DFT results

formula & space group & system & expt. & functional & result \\
\hline
Ge3SiO8 & R-3 & +2.4% equibiaxial strain in (0001), other strain components zero & - & rev-vdW-DF2 & computed lowest direct band-gap energy E_dir 0.974 eV \\
BaAlBO3F2 & P-62c & uniaxially strained by +1.5% along [0001] & unstrained BaAlBO3F2 (P-62c): optical gap 7.52 eV (UV absorption edge) & WC & computed energy band gap 6.19 eV \\
W4S7Se & Pm & -1.6% isotropic strain within the (001) plane & - & GFN1-xTB (tight binding) & computed energy band gap 1.73 eV \\
In3Ga3Al2As8 & P3m1 & -2.4% isotropic strain within the (0001) plane & - & PBE & cell volume per atom 24.9 Å³ per atom \\
InSbSe3 & Immm & - & - & MACE-MPA-0 (machine-learned potential) & cell volume per atom 26.5 Å³ per atom \\
HfMoTe4 & P-6m2 & constrained to the TiMoTe4 lattice & - & PBE & DOS within ~0.2 eV of EF 0.316 states/eV per atom \\
HfTi2MoN4 & P3m1 & external pressure of 3 GPa & - & PBE & a-axis length 2.962 Å; cell length c 10.70 Å; density 8.705 g/cm^3; mean nearest-neighbour (NN) spacing 2.144 Å; distance from nitrogen to the closest atom in its first coordination shell 2.107 Å; maximum distance from N to its first-shell neighbors 2.287 Å \\
CsPbCl3 & R3m & - & - & HSE06@PBE & computed lowest direct band-gap energy E_dir 2.489 eV \\